First-principles data

LaLuGeI2, two-dimensional structure by PBEsol (remark: doubtful: the gap is so narrow that the bands may be inverted) → electron effective mass 0.20 mₑ
ScGa3C (Pm-3m) by LDA → atomic volume 15.5 A^3/atom
AlB7N8 (Pmm2, No. 25) by HSE06@PBE → calculated direct gap Eg,dir 4.200 eV
MoSSe (P-6m2), -1.5% biaxial strain in the (0001) plane by PET-OMat-S+D3(BJ) (machine-learned potential) → atomic volume 18.1 A^3/atom
D022 TaAl3 by PET-MAD-S 1.6 (machine-learned potential) (remark: without LO-TO splitting) → maximum zone-center phonon frequency (no LO-TO splitting) 357 cm^-1
HgInS2 (P63/mmc, No. 194) by PBEsol → mass density 7.488 g/cm3, mean nearest-neighbour (NN) spacing 2.712 Å, a-axis length 3.806 Å, unit-cell parameter c 13.41 Å, average nearest-neighbor distance at the 6-coordinate Hg site 2.881 Å
Co4HfZrSi4 (Cmmm, No. 65) by r2SCAN → average DOS within approximately ±0.2 eV of the Fermi level 0.424 states/eV per atom
D022 NbPd3 (I4/mmm), +1.6% biaxial strain in the (100) plane, other dimensions held by PET-OMat-S (machine-learned potential) → strain energy 10.15 meV per atom, average in-plane normal stress (+ tensile, − compressive) 6.123 GPa
Sc2GeSiO7 (Cm, No. 8), biaxial ε∥ = +2.4%, (010) plane by rigid-ion Morse (force field) → atomic volume 12.4 A^3/atom
In3Al3PAs5 (P3m1, No. 156), biaxial ε∥ = -3%, (0001) plane by HSE06@PBE → calculated direct gap Eg,dir 1.289 eV
Ce3ZrO8 (C2/m) by PBEsol (remark: doubtful) → electron effective mass 7.22 mₑ
CsCl-type NdCd by PBE → calculated band gap 0.00 eV
Pt2Ni2SiGe3 (Pm, No. 6), +2.4% strain applied along the [010] axis by PET-OMat-S (machine-learned potential) → strain energy 1.600 meV per atom, stress along the uniaxial loading direction (positive for tension) 1.510 GPa
NiTa2S4, sheet by PBEsol → average DOS within approximately ±0.2 eV of the Fermi level 0.534 states/eV per atom
Pd3CuSn4 (P-3m1, No. 164) by PET-OMat-S (machine-learned potential) → atomic volume 20.4 A^3/atom
BaAg2Ga (R-3m, No. 166), biaxial ε∥ = +0.5%, (0001) plane by PBE+D4 → calculated band gap 0.00 eV
CdZn2As2 (P-42m, No. 111) by SevenNet-0 (machine-learned potential) → formation energy 0.02 eV/atom
MnSiN2 (Cm, No. 8), uniaxial ε_[001] = -4.5%, ε⊥ = 0 by PBEsol → total magnetic moment per atom 0.00 μB/atom
WSeTe, two-dimensional structure by r2SCAN (remark: doubtful) → ionisation energy 4.75 eV
WS2 (P63/mmc, No. 194), pressurized to 3 GPa by vdW-DF → atomic volume 18.5 A^3/atom; vs experiment: WS2 (P63/mmc) at ambient pressure: volume 17.68 Å³/atom (diffraction)
Ru4Pt2NiAl7 (P4mm, No. 99) by PBEsol → atomic volume 13.3 A^3/atom
BeMnSeS (Pmm2, No. 25) by SevenNet-l3i5 (machine-learned potential) (remark: not the ground state) → atomic volume 20.0 A^3/atom
Sr2HfSnO6 (I4/m, No. 87), -3% strain applied along the [110] axis by r2SCAN (remark: doubtful) → hole conductivity effective mass (directional harmonic mean) 1.813 mₑ
Sr2NbTiO6 (P4/mmm), +1% biaxial strain in the (001) plane, other dimensions held by PW91 → average DOS within approximately ±0.2 eV of the Fermi level 0.219 states/eV per atom
YNbO4 (Cmmm, No. 65) by PBE → formation energy -3.05 eV/atom
GePb3 (P-4m2, No. 115), pressurized to 1 GPa by SCAN → calculated band gap 0.00 eV
AgAl (P-6m2, No. 187), biaxial ε∥ = +0.8%, (0001) plane by PET-OMat-S (machine-learned potential) → strain energy 0.797 meV per atom, average in-plane normal stress (+ tensile, − compressive) 0.973 GPa
HfZrO4 (P-4m2, No. 115), +1.6% strain applied along the [001] axis by PBEsol → mean ε_trans -0.170 %
Ga2BAs3 (P3m1, No. 156), biaxial ε∥ = +1%, (0001) plane by PBE → a-axis length 3.902 Å, unit-cell parameter c 9.521 Å, mass density 4.961 g/cm3, mean nearest-neighbour (NN) spacing 2.301 Å, shortest As nearest-neighbour distance 2.080 Å, longest As–X distance (X = first-shell neighbor) 2.489 Å
rock-salt InN (Fm-3m, No. 225), biaxial ε∥ = -1.5%, (001) plane by RPBE → atomic volume 13.0 A^3/atom; vs experiment: unstrained InN (P63mc): volume 15.39 Å³/atom (diffraction)
YZnSi (P-62m, No. 189) by PET-OMat-S (machine-learned potential) → lowest zone-center optical phonon frequency (negative if imaginary) 100.5 cm^-1
YSn3 (Fm-3m, No. 225) by SevenNet-0 (machine-learned potential) → atomic volume 27.2 A^3/atom